formula  symmetry  system  observed  method  computed band gap [eV]
Na7Sr8Mn8CuH48  Imm2  -  -  HSE06  2.5
RbNbO3  P-1  -  -  r2SCAN  4.0
NOClF4  I4cm  -  -  DD-r2SCANH  5.9
Na2Sn4O9  P-3c1  -  -  HSE06  3.5
Ti2ReZn  Fm-3m  -  -  r2SCAN  0.0
defect chalcopyrite mercury thiogallate  I-4  start: r²SCAN  band gap = 2.79 eV (300 K, data interpreted as indirect gap, unpolarized, optical measurements)  GW (G0W0@r2SCAN)  3.0
tetragonal potassium azide  -  -  -  an optimally tuned hybrid  7.6
MgBe2Se3  Cc  -  -  evGW0  4.5
stillwellite-type barium borophosphate  -  -  -  HSE06  7.5
Rb2TeSe4  C2/m  -  -  HSE06  1.7
Sr4TiN4  P-1  -  -  r2SCAN  1.4
KCu3S2  C2/m  -  band gap = 1.46 eV (powder, UV-vis absorption)  r2SCAN  0.8